Simulation summary

According to PBEsol+U+V, ordered Rb<sub>0.5</sub>Na<sub>0.5</sub>FeO<sub>2</sub> (P2<sub>1</sub>) (element: Fe) has a mean U by linear response of 6.37 eV, a mean V to the ligands by linear response of 1.56 eV and a d share of the valence-band top by PBEsol+U+V of 14 %.
According to r²SCAN, Li<sub>2</sub>O<sub>7</sub>Os<sub>2</sub>Pb (I4/mmm) has a formation energy of -1.41 eV per atom.
At the HSE06+D3 level, ZnGa2SiSb4 (I-42m) shows a formation energy of -0.07 eV per atom.
At the r²SCAN level, Ba<sub>2</sub>CoH<sub>5</sub> (I4mm) shows a formation energy of -0.50 eV per atom.
According to r²SCAN, K3Sc(O2)3 (R-3c) has a computed band gap of 3.09 eV.
At the r²SCAN level, Ag<sub>3</sub>CaGa<sub>2</sub> (Imma) shows a magnetic moment of 0.00 μB per atom.
At the r2SCAN+U level, AuBa<sub>2</sub>FeO<sub>6</sub> (Fm-3m) shows a largest atomic moment of 3.81 μB, a magnetisation of 0.00 T and a lead of parallel spins over the best other order of -152 meV per magnetic atom.
According to evGW0 from PBE, rosiaite-type strontium metaantimonate has a least direct gap by evGW0 of 6.01 eV.
At the r²SCAN level, DyMn6Ge6 (P6/mmm) shows a formation energy of -0.29 eV per atom.
At the r²SCAN level, thallium(III) fluoride (TlF<sub>3</sub>) (Pm-3m) shows a shear modulus of 26 GPa and a Young's modulus of 70 GPa.
At the r2SCAN+U level, MnNbO<sub>4</sub> (P-1) shows a magnetic moment of 0.00 μB per atom.
According to HSE06, BaIn<sub>2</sub>S<sub>6</sub>Si (Cc) has a computed least direct gap of 3.58 eV.
According to PBE, BiNaO<sub>2</sub> (C2/c) has a volume of 16.1 Å³ per atom. As measured, it has a volume of 15.60 Å³/atom (diffraction).
According to r2SCAN+rVV10, CsCl-type potassium iodide has a formation energy of -1.65 eV per atom. In the lab, KI (NaCl type, Fm-3m) shows a formation enthalpy of -78.3 kcal/mol (298 K).
At the r2SCAN+rVV10 level, TlLaHf2S6 (Pmc21) shows a magnetic moment of 0.00 μB per atom.
According to r²SCAN, TiB (Pnma) has a volume of 10.6 Å³ per atom. Measurements on it find a volume of 10.67 Å³/atom (diffraction).
According to r²SCAN, V2(BO3)(CO3) (P2/c) has a largest atomic moment of 2.05 μB, a magnetisation of 0.63 T, a size of the spin polarisation at Fermi level of 100 % and a lead of parallel spins over the best other order of 2.9 meV per magnetic atom.
At the PBE level, GaLiNi<sub>4</sub> (Amm2) shows a formation energy of -0.18 eV per atom.
At the PBE level, β-silver orthovanadate shows a magnetic moment of 0.00 μB per atom.
According to r2SCAN+rVV10, Cd<sub>2</sub>Cl<sub>6</sub>InK (Fm-3m) has a volume of 27.4 Å³ per atom.
At the r2SCAN+U level, FeLu<sub>2</sub>Na<sub>2</sub>O<sub>5</sub> (C2/m) shows a computed least direct gap of 1.73 eV.
According to r²SCAN, Sb<sub>3</sub>SnTi<sub>2</sub> (Cmcm) has a volume of 21.7 Å³ per atom.
At the r2SCAN+rVV10 level, spinel MnCr2S4 (Fd-3m) shows a largest atomic moment of 4.11 μB, a magnetisation of 0.55 T and a lead of parallel spins over the best other order of -7 meV per magnetic atom. Experiment gives it an ordered moment of 4.7 μB (powder, for Mn, 4.2 K, neutron diffraction) and a saturation moment per atom of 0.1757 μB (single crystal, 1.8 K, SQUID magnetometry).
According to r²SCAN, Be<sub>2</sub>N<sub>2</sub>Sr (I4/mcm) has a density of 3.75 g/cm³, an energy above competing phases of -122 meV/atom and a cohesive energy of 5.02 eV/atom.
At the r²SCAN level, AgCsH<sub>2</sub> (I4/mcm) shows a density of 4.34 g/cm³, an energy above competing phases of 18 meV/atom and a cohesive energy of 2.18 eV/atom.
At the r²SCAN level, CuNi<sub>4</sub>O<sub>5</sub> (C2/m) shows a magnetic moment of 0.00 μB per atom.
According to r2SCAN+rVV10, Na4OCl2 (I4/mmm) has a formation energy of -1.59 eV per atom.
According to r2SCAN+rVV10, Cu<sub>2</sub>K<sub>2</sub>Te<sub>5</sub> (Cmcm) has a density of 5.37 g/cm³, an energy above competing phases of 7 meV/atom and a cohesive energy of 3.02 eV/atom.
At the r2SCAN+U level, F<sub>7</sub>LiMn<sub>2</sub> (C2/c) (remark: the magnetic order is undecided) shows a largest atomic moment of 3.29 μB, a magnetisation of 0.83 T and a lead of parallel spins over the best other order of 0.0 meV per magnetic atom.
According to r²SCAN, AlCrTe<sub>4</sub>V (Pmc2<sub>1</sub>) has a formation energy of -0.50 eV per atom.
At the r2SCAN+rVV10 level, CoMnO<sub>5</sub>P (C2/c) shows a largest altermagnetic splitting of 0.26 eV, a mean altermagnetic splitting of 0.045 eV and a lead of the best altermagnetic order over the best other of 2.4 meV per magnetic atom.
According to PBE, B<sub>6</sub>Co<sub>2</sub>CrMo (Amm2) (NM calculation) has a density of 6.83 g/cm³, a cohesive energy of 6.16 eV/atom and a states at Fermi level of 0.49 per eV per atom.